{"formula": "zinc-blende aluminum arsenide", "xc": "PBE+D3(BJ)", "calculated smallest direct gap [eV]": 1.993, "experiment": "smallest direct gap = 3.13 eV (Γ point)"}
{"formula": "MgSnO2", "sg": "#99", "case": "at 2 GPa", "xc": "LDA", "calculated smallest direct gap [eV]": 1.709}
{"formula": "pyrite-type CdS2", "sg": "Pa-3", "case": "+2% uniaxial strain along [111]", "xc": "HSE06@PBE", "calculated smallest direct gap [eV]": 2.409}
{"formula": "SnSi3", "sg": "#156", "xc": "r²SCAN", "calculated smallest direct gap [eV]": 0.343}
{"formula": "ScInSe2Te", "case": "two-dimensional crystal", "xc": "HSE", "calculated smallest direct gap [eV]": 2.016}
{"formula": "boron nitride", "sg": "#42", "case": "+2.4% biaxial strain in the (010) plane, other dimensions held", "xc": "GW (G0W0 from PBE)", "calculated smallest direct gap [eV]": 5.966, "experiment": "BN (hexagonal (h-BN), P63/mmc): smallest direct gap = 6.4 eV (film, 300 K, photocurrent spectroscopy)"}
{"formula": "MgZnIn4O8", "sg": "F-43m", "xc": "HSE06@PBE", "calculated smallest direct gap [eV]": 2.934}
{"formula": "tetragonal barium titanate", "case": "-1% biaxial strain in the (001) plane", "xc": "GW (G0W0 from PBE)", "calculated smallest direct gap [eV]": 3.848, "experiment": "unstrained BaTiO3 (tetragonal, P4mm): smallest direct gap = 3.05 eV (single crystal, 298 K, from k^2 extrapolation, optical absorption edge)"}
{"formula": "MgCdZn2S4", "sg": "#6", "case": "+3% biaxial strain in the (001) plane", "xc": "GGA-PBE", "calculated smallest direct gap [eV]": 1.679}
{"formula": "hafnium titanate", "sg": "#26", "xc": "GGA-PBEsol", "calculated smallest direct gap [eV]": 3.107}
{"formula": "cubic strontium zirconate", "sg": "#221", "case": "+2% biaxial strain in the (111) plane", "xc": "WC", "calculated smallest direct gap [eV]": 3.265}
{"formula": "WMoSe3Te", "sg": "#156", "xc": "HSE", "calculated smallest direct gap [eV]": 1.216}
{"formula": "Sc2AlN3", "sg": "#71", "case": "on the lattice of Sc2GaN3", "xc": "GGA-PBEsol", "calculated smallest direct gap [eV]": 1.623}
{"formula": "GaIn3O6", "sg": "#6", "case": "+3% uniaxial strain along [100]", "xc": "HSE06@PBE", "calculated smallest direct gap [eV]": 2.518}
{"formula": "KScAg4O4", "sg": "I-4m2", "case": "at 10 GPa", "xc": "LDA", "calculated smallest direct gap [eV]": 1.060}
{"formula": "Ti2N2O", "sg": "#36", "xc": "HSEsol", "calculated smallest direct gap [eV]": 3.196}